With GLLB-SC, we obtain for GeSeSnTe (Pmn2_1, no. 31) a m_h* (harmonic average over directions) of 0.204 m₀.
Calculations on BaSrHf2O6 (P4/mmm) (-0.8% biaxial strain in the (001) plane) with DFT-PBE yield an a-axis lattice constant of 4.151 angstrom, a lattice constant c of 8.401 angstrom, a D_calc of 7.776 g/cm^3, a mean nearest-neighbor separation of 2.250 angstrom, a shortest O–X distance (X in the first shell) of 2.072 angstrom and a maximum distance from O to its first-shell neighbors of 2.128 angstrom.
Calculations on AgIrCo2 (P4/mmm) with DFT-PBEsol yield a magnetic moment of 1.13 μ_B/atom.
With rigid-ion Morse (force field), we obtain for SnSiGeO6 (P1) (+0.8% biaxial strain in the (010) plane) a V/N of 16.5 Å³/atom.
With DFT-PBEsol, we obtain for IrSb3 (Im-3) a V/N of 24.9 Å³/atom. In the lab, it shows a volume of 24.73 Å³/atom (diffraction).
With DFT-PBEsol, we obtain for Mo2Ta2W (Fmmm, no. 69) (+1.6% axial strain in the [001] direction) a V/N of 16.3 Å³/atom.
With DFT-PBEsol, we obtain for Co3GeNiSi3 (R3, no. 146) (+2% equibiaxial strain in (0001)) (remark: doubtful) a strain energy of 10.27 meV atom⁻¹.
Calculations on yttrium(III) nitride (YN) (P6_3/mmc, no. 194) with hybrid DFT (HSE06) yield a theoretical VBM–CBM gap of 1.69 eV. Experimentally, YN (Fm-3m) has a band gap of 1.5 eV.
With DFT (r2SCAN), we obtain for 4H-SiC (P63mc) a theoretical E_g (direct) of 3.790 eV. When SiC (3C, F-43m) is measured, the smallest direct gap is 6.0 eV (298 K).
With DFT-PBEsol, we obtain for NaCl-type stannous selenide a Hill-averaged shear modulus G_H of 29.61 GPa, an isotropic Young's modulus in the Voigt–Reuss–Hill (VRH) scheme of 75.39 GPa, an elastic tensor component C11 of 144.6 GPa, an elastic tensor component C12 of 10.70 GPa, an elastic tensor component C44 of 15.91 GPa and a Poisson's ratio (Voigt–Reuss–Hill average) of 0.273. Experimentally, SnSe (Pnma) has a shear modulus of 9.7 GPa (ultrasonic pulse echo). Experimentally, SnSe (α, Pnma) has a Young's modulus of 39 GPa and a Poisson's ratio of 0.22.
Calculations on Cd4SSeTe2 (Pm, no. 6) (+1% axial strain in the [010] direction) with DFT-PBE yield a V/N of 31.8 Å³/atom.
Calculations on Pd3Ni5 (Pm) (-2.4% biaxial strain in the (001) plane) with SevenNet-0 (machine-learned potential) yield a V/N of 12.7 Å³/atom.
Calculations on BaHfN2 (R3m) (+2.4% biaxial strain in the (0001) plane, other dimensions held) with DFT (LDA) yield a strain energy of 15.03 meV atom⁻¹ and a mean biaxial stress (tension positive) of 5.080 GPa.
Calculations on Al3Cd2InSe8 (C2, no. 5) with DFT-PBE yield a CBM effective mass of 0.17 m₀.
With DFT-PBE, we obtain for Fe4MnPt5 (P2/m, no. 10) (remark: not the ground state) a magnetic moment of 1.68 μ_B/atom.
Calculations on quartz-type germanium(IV) oxide with HSE06@PBE yield a theoretical VBM–CBM gap of 5.04 eV. As measured, GeO2 (P3121) has a band gap of 6.6 eV (hexagonal, quartz type).
With DFT (LDA), we obtain for Li3PS2Se2 (Fmm2) (remark: doubtful: it relaxed to a cell whose proportions differ from the given one's by over 8%) a CBM effective mass of 0.56 m₀.
With LAK, we obtain for PdSi4Ti3 (Pm, no. 6) a density of electronic states g(E) within roughly 0.2 eV on either side of the Fermi level of 0.589 states/eV per atom.
Calculations on AsCuF3Li4 (P6/mmm, no. 191) (+2.25% axial strain along [0001] at fixed cross-section) with PET-OMat-S (machine-learned potential) yield a strain energy of 1.859 meV atom⁻¹ and a σ (uniaxial, tension positive) of 1.926 GPa.
Calculations on rock salt manganous oxide with DFT-PBEsol (remark: not the ground state) yield a mean nearest-neighbor separation of 2.171 angstrom, an a-axis lattice constant of 4.342 angstrom and an average distance from the O site to its 6 nearest neighbors of 2.171 angstrom. As measured, it has a = 4.44 Å (NaCl type, 298 K).
With DFT-PBE, we obtain for HgMgS4Zn2 (P3m1, no. 156) an enthalpy of formation of -0.76 eV atom⁻¹.
With PBEsol+D3(BJ), we obtain for InLaLi2 (Fm-3m, no. 225) a V/N of 20.4 Å³/atom.
With GFN1-xTB (tight binding), we obtain for GeSi5 (Pm, no. 6) (+1.2% [010]/[001] shear strain) a strain energy of 0.406 meV atom⁻¹ and a shear stress σ_s of 0.478 GPa.
Calculations on C4Si3Sn (P3m1, no. 156) with GFN1-xTB (tight binding) yield a V/N of 11.7 Å³/atom.
With DFT-PBEsol, we obtain for cubic lithium iodide a m_h* (harmonic average over directions) of 0.760 m₀.
With RPBE, we obtain for zinc blende ZnSe (F-43m, no. 216) (-2% equibiaxial strain in (001)) a V/N of 24.9 Å³/atom. When unstrained ZnSe (F-43m) is measured, the volume is 22.55 Å³/atom (diffraction).
Calculations on Ag2InSn (P3m1, no. 156) (-1.6% equibiaxial strain in (0001)) with DFT-PBEsol yield a mean biaxial stress (tension positive) of -2.289 GPa.
With rSCAN, we obtain for lanthanum scandium oxide (LaScO3) (P3m1, no. 156) a m_h* (harmonic average over directions) of 1.984 m₀.
Calculations on wurtzite ZnO (P63mc) with DFT-PBE yield a CBM effective mass of 0.15 m₀. Measurements on it find an electron mass of 0.24 m_e (wurtzite).
With PBEsol0, we obtain for Zn2MgWO6 (I4/m) a theoretical E_g (direct) of 3.732 eV.
Calculations on Cl12GaK4Ta (R-3m, no. 166) with DFT-PBE yield a V/N of 29.2 Å³/atom.
Calculations on Co3PdSi4 (R3, no. 146) (+1% equibiaxial strain in (10-10)) with DFT (r2SCAN) yield a density of electronic states g(E) within roughly 0.2 eV on either side of the Fermi level of 0.414 states/eV per atom.